Computed values

Task: estimate the PBE result for SnO2 (space group C2).
Answer: density 2.998 g/cm³, mean distance to the nearest neighbour 1.965 Å, lattice constant a 8.797 Å, lattice constant b 14.27 Å, lattice constant c 5.815 Å and β of the conventional cell 113.8 °
In experiments on SnO2 (phase not stated), the density is 6950 kg/m³, or 6.95 g/cm³ (tetragonal).

Q: What does PET-OMat-S (machine-learned potential) give for NbAsI (space group #8)?
A: The shear modulus (Hill average) is 16.29 GPa and the Young's modulus (Hill average) is 40.71 GPa.

Q: What does PBE give for rutile-type TaO2?
A: The density of states within about 0.2 eV of the Fermi level is 0.411 states/eV per atom.

Q: What does PBE give for Mg3Zn2O5 (space group R-3m)?
A: The hole mass (harmonic mean over directions) is 1.153 m_e.

Task: estimate the r²SCAN result for Ca2ZnBi2 (space group Ibam).
Answer: computed band gap 0.00 eV

Q: What does PET-MAD-S 1.6 (machine-learned potential) give for famatinite-type Cu3AsSe4 (+1.5% uniaxial strain along [100])?
A: The volume is 21.5 Å³ per atom.

Task: estimate the PBE result for rutile VO2.
Answer: density of states within about 0.2 eV of the Fermi level 0.515 states/eV per atom, spin polarisation near the Fermi level 96.48 % and largest spin moment on one atom 1.051 μB

Task: estimate the PBE result for Co4MgGe (space group #187).
Answer: density 7.584 g/cm³, mean distance to the nearest neighbour 2.404 Å, lattice constant a 4.140 Å, lattice constant c 4.908 Å and mean distance from the Mg site to its 11 nearest neighbours 2.566 Å

Task: estimate the PBE result for BaBe3O4 (space group #190).
Answer: volume 11.1 Å³ per atom

Task: estimate the optB88-vdW result for SrH4O3 (space group #26) (-1.6% biaxial strain in the (100) plane).
Answer: energy relative to the unstrained cell 1.296 meV/atom and mean in-plane stress, positive in tension -1.411 GPa

Task: estimate the PBEsol result for Cs2CuLaCl6 (space group #225) (at 2 GPa).
Answer: lattice constant a 10.30 Å, density 4.138 g/cm³, mean distance to the nearest neighbour 2.708 Å and mean distance from the Cs site to its 12 nearest neighbours 3.645 Å

Task: estimate the r²SCAN result for Li3Au (space group #225).
Answer: volume 15.3 Å³ per atom
Experimentally, it has a volume of 15.64 Å³/atom (diffraction).